rhombohedral Al2AsSb (#160) by DFT (LDA) → lowest zone-centre optic mode frequency (negative when imaginary) 59.23 1/cm
trigonal AlIn3P4 (#156) by SevenNet-l3i5+D3(BJ) (machine-learned potential) → isotropic shear modulus μ (Hill approximation) 33.46 GPa, Hill-averaged Young's modulus 85.59 GPa, C11 110.8 GPa, C12 40.41 GPa, C13 37.65 GPa, C33 128.3 GPa
rhombohedral Sn2Si3C2Ge3 (#160) by DFT (PBE) → average volume per atom 19.6 Å³/atom
GeSi2O6 (C2), -2% biaxial strain in the (001) plane by rigid-ion Morse (force field) → energy relative to the unstrained structure 2.644 meV per atom, mean in-plane stress σ∥ (positive = tensile) -1.587 GPa
rhombohedral CoRuSi4 (#166), at 16 GPa by vdW-DF-cx → density of electronic states g(E) within roughly 0.4 eV on either side of the Fermi level 0.354 states/eV per atom
lead telluride, isolated sheet by HSE06@PBE → calculated band gap Eg 1.52 eV
rhombohedral Nb2Ta3C5 (#166), +1% biaxial strain in the (0001) plane by PET-MAD-S 1.6 (machine-learned potential) → energy relative to the unstrained structure 2.323 meV per atom, mean in-plane stress σ∥ (positive = tensile) 3.321 GPa
Ba4MgZnAs4 (I222), -1.5% biaxial strain in the (001) plane by PBE+D4 → calculated direct gap Eg,dir 0.716 eV
Ru4GeSi3 (R3), -1.2% uniaxial strain along [0001] by PET-OMat-S (machine-learned potential) → average volume per atom 13.5 Å³/atom
trigonal Ga2SeS (#156), at 4.5 GPa by PBE0 → calculated band gap Eg 2.30 eV
cubic TiHfPb2O6 (#225) by DFT (PBE) → calculated direct gap Eg,dir 2.527 eV
Nb6SiC2N3 (Amm2) by LAK → calculated band gap Eg 0.00 eV
monoclinic SnSiO4 (#3), +2% biaxial strain in the (001) plane, other dimensions held by DFT (PBE) (remark: doubtful) → hole eff. mass (directional harmonic avg.) 8.751 mₑ
NiSi (Pmmn), +3.6% biaxial strain in the (010) plane by DFT (LDA) → average volume per atom 11.2 Å³/atom; vs measured: unstrained NiSi (Pnma): volume 12.15 Å³/atom (diffraction)
cubic manganese (#225) by DFT (LDA) → cell parameter a 3.431 Å, crystallographic density Dx 9.036 g/cm^3, average nearest-neighbor distance 2.426 Å; vs measured: Mn (body-centred cubic): density 7.43 g/cm³
tetragonal SnBaO2 (#99), on the lattice of PbSnO2 by r2SCAN+rVV10 → lowest zone-centre optic mode frequency (negative when imaginary) 131.8 1/cm